DFT results

Compound & Symmetry & System & Theory & Volume [Å³ per atom] & observed \\
\hline
O3 Sr1 Zr1 & Imma & - & HSE06 & 13.9 & O3 Sr1 Zr1 (Pnma): volume = 13.79 Å³/atom (diffraction) \\
Se1 Zn1 & - & - & HSE06 & 23.2 & volume = 22.55 Å³/atom (diffraction) \\
C2 Nb1 Ti1 W2 & Pm & - & r2SCAN & 12.9 & - \\
Al1 Cu1 S1 Te1 & I212121 & - & LDA & 21.7 & - \\
Al2 Ga2 In1 P5 & R3m & - & r2SCAN & 21.4 & - \\
Al3 As3 In2 P2 & Imm2 & - & SevenNet-0 (machine-learned potential) & 24.4 & - \\
4H-Ag & - & +1.2% [11-20] uniaxial strain & HISS & 17.8 & unstrained Ag (P63/mmc): volume = 18.04 Å³/atom (diffraction) \\
Pt7 Te1 & Fm-3m & - & optB88-vdW & 16.6 & - \\
Cd3 Pd2 & P-3m1 & - & MS-B86bl & 19.7 & - \\
C1 Cr1 & Fm-3m & - & mBEEF & 8.8 & - \\
Al2 Ga1 In3 N6 & P3m1 & -1.2% (0001) biaxial strain & PBEsol & 12.8 & - \\
2H-WSe2 & P63/mmc & +1.5% (0001) biaxial strain & rev-vdW-DF2 & 21.1 & unstrained WSe2 (P63/mmc): volume = 20.15 Å³/atom (diffraction) \\